DFT results

Task: estimate the HSE06@PBE result for MgTe (magnesium telluride) [P63/mmc] (under 6 GPa).
Answer: theoretical lowest direct bandgap 1.360 eV
Experiment gives MgTe (zincblende, F-43m) at ambient pressure a band gap of 3.4 eV (direct, low temperature).

Q: What does SevenNet-l3i5 (machine-learned potential) give for MnFe3 intermetallic [P4/mmm] (ε_biax = -1% in the (110) plane) (remark: doubtful: it relaxed to a cell whose proportions differ from the given one's by over 8%)?
A: The cell volume per atom is 11.1 Å3/atom.

Task: estimate the DFT (LDA) result for GeBi2In2Se7 [P-3m1].
Answer: cell volume per atom 25.0 Å3/atom

Q: What does DFT-PBEsol give for Co2Ni2SiGe3 [Pm] (-2% uniaxial strain parallel to [010])?
A: The lattice constant a is 5.335 Å, the cell length b is 3.188 Å, the c is 5.894 Å, the ρ_calc is 7.971 g/cm³, the average nearest-neighbour interatomic distance is 2.299 Å and the minimum distance from Ni to its nearest neighbors is 2.280 Å.

Q: What does DFT-PBEsol give for RuVSi4 [P4/mmm]?
A: The cell volume per atom is 14.4 Å3/atom.

Task: estimate the DFT-PBEsol result for hexagonal gadolinium sesquioxide [P-3m1].
Answer: cell volume per atom 13.9 Å3/atom
In the lab, Gd2O3 (Ia-3) shows a volume of 15.80 Å³/atom (293 K, diffraction).

Q: What does DFT-r2SCAN give for HfZr2Nb2N5 [R3m]?
A: The ΔE_f is -1.66 eV per atom.

Q: What does PET-OMAD-S+D3(BJ) (machine-learned potential) give for barium strontium tin oxide (BaSr2Sn3O9) [P4/mmm] (ε_biax = +0.8% in the (001) plane)?
A: The E_strain is 1.853 meV/atom and the ⟨σ_∥⟩ (tension positive) is 2.722 GPa.

Task: estimate the DFT-PBE result for face-centered cubic gold.
Answer: elastic constant C44 27.17 GPa, polycrystalline Poisson's ratio ν (Hill average) 0.436, longitudinal acoustic velocity (polycrystalline average) 3.024 km/s, isotropic aggregate V_S 1.020 km/s and Debye temperature derived from elastic moduli 132.0 K
In experiments on Au (Fm-3m), the C44 is 42 GPa (fcc, 298 K), the Poisson's ratio is 0.423 (polycrystal, drawn rod, static lateral contraction), the longitudinal speed of sound is 3200 m/s (typical value), the transverse speed of sound is 1.2 km/s (approximate) and the Debye temperature is 165 K (compiled low-temperature limit).

Task: estimate the DFT-PBE result for cubic zinc telluride (ε_biax = +1% in the (001) plane).
Answer: ρ_calc 5.381 g/cm³, average nearest-neighbour interatomic distance 2.685 Å, minimum distance from Zn to its nearest neighbors 2.685 Å, longest Zn–X distance (X = first-shell neighbor) 2.685 Å and out-of-plane strain ε_⊥ for the (001) orientation -1.068 %
Experimentally, unstrained ZnTe (zincblende, F-43m) has a density of 5.72 g/cm³ (300 K).

Task: estimate the DFT-PBEsol result for gallium aluminum arsenide (Ga2AlAs3) [Imm2] (ε_biax = +3% in the (001) plane).
Answer: hole eff. mass (directional harmonic avg.) 0.082 m0, E_strain 13.27 meV/atom and ⟨σ_∥⟩ (tension positive) 2.999 GPa

Task: estimate the DFT (LDA) result for yttrium scandium indium nitride (YSc2In2N5) [Cm] ((001) in-plane biaxial strain of -3%, no out-of-plane cell relaxation).
Answer: theoretical electronic band gap 1.01 eV

Task: estimate the vdW-DF-C09 result for PbCaHfSnO6 [F-43m].
Answer: theoretical electronic band gap 3.18 eV

Q: What does DFT-r2SCAN give for In2O [Pn-3m]?
A: The cell volume per atom is 21.1 Å3/atom.

Task: estimate the DFT-PBE result for Ru2Cu5Al5 [R3].
Answer: lattice constant a 4.685 Å, c 25.76 Å, ρ_calc 6.661 g/cm³, average nearest-neighbour interatomic distance 2.540 Å, minimum distance from Ru to its nearest neighbors 2.506 Å and longest Ru–X distance (X = first-shell neighbor) 2.788 Å

Q: What does optB88-vdW give for yttrium scandium aluminum nitride (YScAl2N4) [P2/m] ((001) in-plane biaxial strain of -1.5%, no out-of-plane cell relaxation)?
A: The theoretical electronic band gap is 0.67 eV.